Formula	Space group	System	Theory	V/N [A^3/atom]	observed
alpha-quartz-type GaAsO4	P3121	-0.8% uniaxial strain along [11-20]	SevenNet-0 (machine-learned potential)	15	unstrained GaAsO4 (P3121): volume = 13.61 Å³/atom (173 K, diffraction)
CoAuZn2	P4/mmm	-	GGA-PBEsol	13	-